According to r²SCAN, the barium cadmium oxide Ba$_{2}$CdO$_{3}$ (space group C2/c) (fixed Ba$_{2}$ZnO$_{3}$ cell) has a computed band gap of 2.83 eV. According to mTASK, CsCl-type CoFe ((111)-plane biaxial strain: -3%, cell clamped out of plane) has a computed band gap of 0.00 eV. Experiment gives unstrained CoFe (phase not stated) a band gap of 0 eV (metallic, no gap). According to optB88-vdW, La3In2Ga (space group P-3m1) has a density of states within about 0.2 eV of the Fermi level of 0.627 states/eV per atom. At the HSE level, the cesium selenide CsSe (space group P-6m2) shows a computed smallest direct gap of 2.397 eV. According to TM, MgNi2Al (space group P4/mmm) has a density of states within about 0.4 eV of the Fermi level of 0.505 states/eV per atom. At the GGA-PBEsol level, the cesium lithium palladium fluoride CsLiPdF$_{6}$ (space group P312) shows a computed smallest direct gap of 2.325 eV. At the BEEF-vdW level, Y2RuP (space group Amm2) shows a density of states within about 0.2 eV of the Fermi level of 0.563 states/eV per atom and a mean Fermi velocity of 3.143 10⁵ m/s. At the AM05 level, the Cu-Pt compound CuPt (space group P4/nmm) shows a density of states within about 0.2 eV of the Fermi level of 0.828 states/eV per atom and a mean Fermi velocity of 4.233 10⁵ m/s. At the PET-MAD-S 1.6 (machine-learned potential) level, the La-Ru-In compound LaRuIn$_{5}$ (space group P4/mmm) shows a volume of 23.9 Å³/atom. According to AM05, the zirconium tantalum carbide ZrTa$_{3}$C$_{4}$ (space group I4/mmm) has a formation energy of -0.72 eV/atom. According to HSE, the rubidium magnesium phosphide Rb$_{4}$MgP$_{2}$ (space group R-3m) has a computed smallest direct gap of 1.195 eV, a hole mass (harmonic mean over directions) of 2.228 m_e, a shear modulus (Hill average) of 6.67 GPa, a Young's modulus (Hill average) of 17.36 GPa, an elastic constant C11 of 25.42 GPa and an elastic constant C12 of 9.56 GPa. At the r²SCAN level, the Ta-Zr compound Ta$_{2}$Zr (space group C2/m) shows a density of states within about 0.4 eV of the Fermi level of 1.252 states/eV per atom and a highest zone-centre vibration of the computed cell of 175.8 cm⁻¹. According to r²SCAN, the Au-Zn-Ga compound Au$_{3}$ZnGa$_{2}$ (space group P4/mmm) has a volume of 16.8 Å³/atom. At the r²SCAN level, ZrTiNSe (space group P-6m2) shows a phonon-limited resistivity at 300 K of 30.8 μΩ cm. According to HSE, Hf$_{3}$GeSn$_{2}$ (space group P3m1) (remark: without LO-TO splitting) has a highest zone-center phonon frequency of 220 cm-1. According to WC, KIBr2 (space group P63/mmc) has a computed smallest direct gap of 1.809 eV. At the GGA-PBEsol level, LiTiNO (space group Pmmn) shows a bulk modulus of 154 GPa. According to r²SCAN, MoFeCoSi (space group F-43m) has a density of states within about 0.2 eV of the Fermi level of 0.582 states/eV per atom, a mean Fermi velocity of 3.272 10⁵ m/s, a spin polarisation near the Fermi level of 84.01 % and a largest spin moment on one atom of 1.395 μB. According to HSE, ScIn2AuO6 (space group P-1) has a computed band gap of 3.21 eV. At the HSE level, Ga$_{2}$Al$_{3}$P$_{3}$N$_{2}$ (space group R3m) shows a formation energy of -0.50 eV/atom. According to r2SCAN+SOC, HfZr3Mo4N4 (space group I4mm) has a formation energy of -1.28 eV/atom. At the HSE level, RbLi2SbBr6 (space group R-3, no. 148) (biaxially strained by -1.6% in the (0001) plane) shows a lattice constant a of 6.851 Å, a lattice constant c of 25.23 Å, a density of 3.403 g/cm³, a mean distance to the nearest neighbour of 2.798 Å, a shortest distance from Li to its first shell of neighbours of 2.712 Å and a longest distance from Li to its first shell of neighbours of 2.789 Å. According to rVV10, massicot (PbO) has a volume of 20.0 Å³/atom. Experiment gives it a volume of 19.08 Å³/atom (diffraction). According to HSE, the Ni-In compound Ni$_{2}$In$_{3}$ (space group P-3m1) has a density of states within about 0.2 eV of the Fermi level of 0.262 states/eV per atom.